{"formula": "(10-10)-oriented L11 NiCu surface", "case": "5.0 Å slab", "xc": "optB88-vdW", "work function [eV]": 4.84}
{"formula": "AlIn3P2As2", "sg": "P1", "xc": "HSE", "remark": "doubtful: it includes the strain energy of another functional's geometry", "energy of mixing from In2PAs and Al2PAs in the Cm structure [meV/atom]": 5.557}
{"formula": "orthorhombic LiMgN", "case": "Va(Li)^{0}, 24-atom simulation cell", "xc": "GGA-PBEsol", "mean outward shift of the defect site's first shell of neighbours [Å]": -0.082, "largest shift of a host atom [Å]": 0.430}
{"formula": "TaSnS4", "sg": "P2/m", "case": "neutral S vacancy (next to 2 Sn and 1 Ta), 24-atom cell, from the pure elements", "xc": "PET-MAD-S 1.6 (machine-learned potential)", "remark": "doubtful: it includes the strain energy of another functional's geometry", "defect formation energy [eV]": 1.31}
{"formula": "RuNiGe2", "sg": "No. 31", "xc": "r²SCAN", "lattice constant a [Å]": 3.166, "lattice constant b [Å]": 5.591, "lattice constant c [Å]": 6.372, "density [g/cm³]": 8.981, "mean distance to the nearest neighbour [Å]": 2.405, "shortest distance between two atoms [Å]": 2.393}
{"formula": "NaCl-type CaS", "xc": "GGA-PBEsol", "volume [Å³/atom]": 22.3, "lab value": "volume = 23.03 Å³/atom (diffraction)"}
{"formula": "ordered NbAs0.25P0.75", "sg": "No. 25", "xc": "WC", "density of states within about 0.4 eV of the Fermi level [states/eV per atom]": 0.289}
{"formula": "(10-10)-oriented NaSnSb surface", "sg": "No. 186", "case": "3.7 Å slab", "xc": "PET-OMAD-S (machine-learned potential)", "surface energy [J/m2]": 0.44}
{"formula": "ordered MnSb0.5As0.5", "sg": "No. 187", "xc": "GGA-PBE", "density of states within about 0.4 eV of the Fermi level [states/eV per atom]": 0.666, "spin polarisation near the Fermi level [%]": -15.29, "largest spin moment on one atom [μB]": 3.031}
{"formula": "(11-20)-oriented InGaNSb surface", "sg": "No. 160", "case": "5.8 Å slab", "xc": "r²SCAN", "ionization energy [eV]": 4.76}
{"formula": "HfZr2N3", "sg": "P-3m1", "case": "(10-10) surface, 5.5 Å film", "xc": "GGA-PBEsol", "mean distance to the nearest neighbour [Å]": 2.072, "distance between the film's outermost nuclei [Å]": 4.239, "shortest distance between two atoms [Å]": 2.032}
{"formula": "SrPbNiWO6", "sg": "No. 216", "xc": "GGA-PBEsol", "volume [Å³/atom]": 12.2}
{"formula": "ordered In0.5Ga0.5S", "sg": "No. 156", "case": "2D sheet, 2 ML", "xc": "PBE+D3(BJ)", "cleavage energy [J/m2]": 0.30}
{"formula": "(11-20)-oriented VMoN2 surface", "sg": "No. 187", "case": "5.6 Å slab", "xc": "GGA-PBEsol", "calculated band gap [eV]": 0.00}
{"formula": "Ge5Si3", "sg": "P3m1", "case": "neutral Si vacancy (site 3 of 3), 32-atom cell, Si-rich", "xc": "GGA-PBE", "defect formation energy [eV]": 2.10}
{"formula": "(11-20)-oriented HgCdSeTe surface", "sg": "No. 160", "case": "9.1 Å slab", "xc": "HSE", "calculated smallest direct gap [eV]": 1.642}
{"formula": "wurtzite-derived Zn3WN4", "xc": "GGA-PBE", "remark": "doubtful: it includes the strain energy of another functional's geometry", "energy of formation [eV/atom]": -0.23}
{"formula": "WMoAs2I2", "case": "2D sheet", "xc": "DFT-LDA", "density of states within about 0.4 eV of the Fermi level [states/eV per atom]": 0.459}
{"formula": "MgRh", "case": "(110)-oriented slab, ca. 11 Å thick", "xc": "GGA-PBE", "work function [eV]": 4.32}
{"formula": "ordered AlP0.4As0.6", "sg": "No. 160", "xc": "PBE+D4", "calculated band gap [eV]": 1.36}
{"formula": "ordered Hf0.5Zr0.5S2", "sg": "No. 10", "case": "2D sheet, 1 layer thick", "xc": "MACE-MPA-0+D3(BJ) (machine-learned potential)", "energy of formation [eV/atom]": -1.57}
{"formula": "Si4Ge3C", "sg": "No. 215", "xc": "GGA-PBE", "density of states within about 0.4 eV of the Fermi level [states/eV per atom]": 0.100}
{"formula": "3R-MoS2", "sg": "No. 160", "case": "2D sheet, 3 ML", "xc": "r2SCAN+D3(BJ)", "mean distance to the nearest neighbour [Å]": 2.401, "height between the outermost atoms [Å]": 15.44, "mean spacing of the layers [Å]": 6.164}
{"formula": "NiFe", "case": "(101)-oriented slab, about 8 Å thick, with ruthenium in place of the outermost iron", "xc": "WC", "work function [eV]": 5.28}